Within PBEsol, Cu2FeSnS4 in Fmm2 (+3.38% shear strain between [010] and [100]) is found to have a maximum site-projected spin moment of 2.824 Bohr magnetons, a strain energy Es of 1.014 meV per atom and a shearing stress (τ) of 0.505 GPa.
Within LDA, La3YTi4O12 in Im-3m is found to have a density of states within about 0.4 eV of the Fermi energy of 0.397 states/eV per atom.
VTi₂ZrSi₄ in Pmmm, No. 47 (at 6 GPa) was studied in r²SCAN, where its lattice parameter along the a axis equals 3.565 Å, its b lattice parameter equals 4.245 Å, its lattice parameter c equals 7.550 Å, its density equals 5.090 g/cm3, its average nearest-neighbor distance ⟨dNN⟩ equals 2.559 Å and its shortest bond length from Si to its first coordination sphere equals 2.515 Å.
Within PBEsol, ordered Sc₀.₅In₀.₅N in P4/mmm, No. 123 (-0.5% uniaxial strain along [001]) is found to have a strain energy Es of 0.229 meV per atom and a uniaxial stress (tension positive) of -1.204 GPa.
Within rVV10, TaBiBa₂O₆ in Pmm2, No. 25 (on the lattice of Pb2BiTaO6) is found to have an average nearest-neighbor distance ⟨dNN⟩ of 2.137 Å and a Ba-site bond length averaged over the 6 nearest neighbours of 2.785 Å.
Within PBE, Ni₂Co₃Fe₂ in I4mm, No. 107 (+2.4% uniaxial strain along [110]) is found to have a mean strain normal to the load axis of -0.960 %.
Within LAK, ScB4N5 in R3m is found to have a calculated electronic band gap of 1.71 eV.
Within PBEsol, ordered Cd₀.₅Zn₀.₅Se in P3m1, No. 156 is found to have a density of 5.522 g/cm3, an average nearest-neighbor distance ⟨dNN⟩ of 2.493 Å, a lattice parameter along the a axis of 4.129 Å, a lattice parameter c of 6.839 Å and a shortest interatomic distance involving Cd of 2.598 Å.
Sn₂CGe in P3m1, No. 156 was studied in PBEsol, where its average volume per atom equals 21.7 Å³/atom.
GeSiO4 in I-4 was studied in HSE06@PBE, where its calculated electronic band gap equals 6.71 eV.
Hf₂LaNaO₆ in P4/mmm, No. 123 was studied in PBEsol+U (remark: doubtful), where its mh* (harmonic average over directions) equals 1.628 m_e.
As measured, RuLaBa2O6 (P-1) has a volume of 15.59 Å³/atom (diffraction). Within PBEsol, RuLaBa₂O₆ in R-3, No. 148 is found to have an average volume per atom of 15.4 Å³/atom.
Within HSE06@PBE, InGa2AlSe6 in Cm is found to have a calculated electronic band gap of 0.99 eV.
VHfCs₂Br₆ in P-3m1, No. 164 was studied in PET-OMat-S (machine-learned potential), where its average volume per atom equals 33.5 Å³/atom.
Within PBE, HfN in P6₃/mmc, No. 194 (+1.6% uniaxial strain along [0001], other dimensions held) (remark: without LO-TO splitting) is found to have a highest optical phonon frequency at Γ of 609 cm^-1.
Within PBE, ordered Zn₀.₅Cd₀.₅SnO₃ in R3, No. 146 is found to have an average volume per atom of 12.7 Å³/atom.
CdTiH3F3 in Pmmm (+1.2% uniaxial strain along [010]) was studied in revPBE, where its net spin moment equals 0.05 μB per atom.
Within rSCAN, TiSi in Cmmm, No. 65 is found to have a density of states within about 0.2 eV of the Fermi energy of 0.522 states/eV per atom.
In experiments on TiSrO3 (perovskite, Pm-3m) at ambient pressure, the smallest direct gap is 3.75 eV (ellipsometry). cubic perovskite TiSrO₃ (at 4 GPa) was studied in PBEsol, where its calculated Eg^dir equals 2.188 eV.
Within GFN1-xTB (tight binding), GeSi5C6 in P3m1 (at 2 GPa) is found to have a mh* (harmonic average over directions) of 1.052 m_e.
Within LDA+SOC, ordered AlP₀.₇₅As₀.₂₅ in P-4m2, No. 115 (+1.5% biaxial strain in the (001) plane) is found to have a mh* (harmonic average over directions) of 0.301 m_e.
Measurements on LaMg (Pm-3m) find a volume of 31.17 Å³/atom (diffraction). Within WC, B2 LaMg is found to have an average volume per atom of 29.9 Å³/atom.
ordered W₀.₅Mo₀.₅N in P-3m1, No. 164 (+2% biaxial strain in the (10-10) plane) was studied in PBE, where its density of states within about 0.2 eV of the Fermi energy equals 0.469 states/eV per atom and its mean carrier speed at the Fermi energy equals 7.016 10⁵ m/s.
NiScO₃ in P4mm, No. 99 (on the lattice of ScFeO3) was studied in PBE+U, where its net spin moment equals 0.21 μB per atom.